Formula  Space group  Case  Functional  Remark  Result  measured
Cu$_3$Ge$_2$Pd$_3$  #166  at 4 GPa  PBE  -  N(E) within ~0.2 eV of E$_F$ 0.368 states/eV per atom  -
SiO2  Fd-3m  at 4.5 GPa  HSE06  -  theoretical lowest direct bandgap 7.207 eV  SiO2 (P42/mnm) at ambient pressure: optical gap 8.75 eV (single crystal, 290 K, optical absorption threshold)
ordered InP$_{0.5}$As$_{0.5}$  #156  -  GFN1-xTB (tight binding)  -  cell volume per atom 27.3 Å³/atom  -
Ag$_2$CuSn  #25  -1.6% biaxial strain in the (001) plane  PET-OMAD-S (machine-learned potential)  -  energy relative to the unstrained structure 2.946 meV per atom; average in-plane stress (tensile positive) -1.733 GPa  -
HoCoGa3  Pm-3m  -  PBE  -  cell volume per atom 16.7 Å³/atom  -
Ag2AlGaSe4  I-4  -  LDA  -  hole eff. mass (directional harmonic avg.) 0.193 m_e; polycrystalline shear modulus in the Voigt-Reuss-Hill approximation 20.33 GPa; aggregate Young's modulus Y (VRH) 55.39 GPa; elastic stiffness coefficient c$_{11}$ 87.17 GPa; elastic stiffness coefficient c$_{12}$ 59.86 GPa  -
VWO4  Pc  -  PBE  -  average distance from the V site to its 7 nearest neighbors 2.071 angstrom  -
N$_3$NbTaV  #174  -3% biaxial strain in the (0001) plane  PBE  -  lattice strain perpendicular to the (0001) planes 1.565 %  -
CSi$_{13}$  #146  -  PBEsol  -  transverse wave speed c$_T$ in a polycrystalline solid 5.275 km s⁻¹; elastic-constant Debye temperature T$_D$ 661.0 K  -
LaRbS2  R-3m, no. 166  +0.8% [0001] uniaxial strain  PBEsol  -  hole eff. mass (directional harmonic avg.) 0.753 m_e; energy relative to the unstrained structure 0.268 meV per atom; uniaxial normal stress (compression negative) 0.402 GPa  -
C$_2$SiTa  #156  -  PET-OMat-S (machine-learned potential)  -  elastic stiffness coefficient c$_{44}$ 38.05 GPa; Poisson's ratio from the Hill-averaged bulk and shear moduli 0.323; polycrystalline longitudinal sound velocity 6.127 km s⁻¹; transverse wave speed c$_T$ in a polycrystalline solid 3.133 km s⁻¹; elastic-constant Debye temperature T$_D$ 451.8 K  -
Sr2AlSbO6  Fm-3m  at 5 GPa  PBE  -  CBM effective mass 0.30 m_e  -
NbCrGe  P3m1  -  LDA  -  N(E) within ~0.2 eV of E$_F$ 0.724 states/eV per atom; average v$_F$ 3.421 10⁵ m/s  -
tetragonal Ru$_2$Si$_3$  -  -  HSE06  -  theoretical lowest direct bandgap 0.925 eV  band gap 0.44 eV (tetragonal (high-temperature), high-temperature phase, from resistivity, resistivity vs temperature)
HgMnTe$_2$  #8  -  PBEsol  -  average distance from the Hg site to its 4 nearest neighbors 2.805 angstrom  -
CoCuHf$_2$Sn$_2$  #156  -  PBEsol  -  unit-cell edge length a 4.296 angstrom; unit-cell parameter c 6.676 angstrom; mass per unit volume 11.15 g/cm3; mean nearest-neighbour distance 2.612 angstrom  -
ordered Hf$_{0.5}$Zr$_{0.5}$O$_2$  #115  +2.4% uniaxial strain along [001]  PBEsol  -  theoretical lowest direct bandgap 4.366 eV  -
BaCd$_2$S$_3$  #65  -  PBE+rVV10L  doubtful: it includes the strain energy of another functional's geometry  enthalpy of formation -0.91 eV atom⁻¹  -
3R-MoS$_2$  -  -  rev-vdW-DF2  -  cell volume per atom 17.8 Å³/atom  volume 17.73 Å³/atom (diffraction)
HfS$_2$  -  atomically thin sheet, +3% uniaxial strain in its plane, at right angles to a shortest lattice vector, other dimensions held  PBEsol  -  mean nearest-neighbour distance 2.537 angstrom; geometric thickness (center to center of the outermost atoms) 2.850 angstrom; minimum first-shell distance around Hf 2.537 angstrom; first-shell Hf bond distance (max.) 2.559 angstrom  -
Fe$_2$O$_5$Y$_2$  #55  -  PBE+U  -  unit-cell edge length a 6.002 angstrom; unit-cell parameter b 9.202 angstrom; unit-cell parameter c 4.028 angstrom  -
ordered Si$_{0.5}$Ge$_{0.5}$  #156  -  HSE06@PBE  -  theoretical band gap E$_g$ 1.12 eV  Si0.5Ge0.5 (alloy, amorphous): optical gap 1.43 eV (film, hydrogenated a-Si,Ge:H, about 50 at.% Ge, magnetron sputtered, Tauc plot)
LiMg2Pt  Fm-3m  +1% biaxial strain in the (001) plane  PBEsol  -  N(E) within ~0.2 eV of E$_F$ 0.366 states/eV per atom; average v$_F$ 8.111 10⁵ m/s; energy relative to the unstrained structure 0.654 meV per atom; average in-plane stress (tensile positive) 0.765 GPa  -
rock-salt SeSn  #225  -  RPBE  -  cell volume per atom 29.4 Å³/atom  volume 27.27 Å³/atom (diffraction)